First-principles data

1. YbNi2As2 (space group I4/mmm), under biaxial strain of +2% in the (100) plane: r2SCAN volume per atom 16.3 A^3/atom
2. InGa2BP4 (space group P-4m2): r2SCAN volume per atom 19.1 A^3/atom
3. AgSbS2 (space group Pnma), under biaxial strain of +0.5% in the (010) plane: PET-OMat-S+D3(BJ) (machine-learned potential) volume per atom 22.9 A^3/atom; vs measured: unstrained AgSbS2 (C2/c): volume 23.17 Å³/atom (diffraction)
4. ThS (space group Fm-3m): r2SCAN+rVV10 volume per atom 23.3 A^3/atom; vs measured: volume 22.93 Å³/atom (diffraction)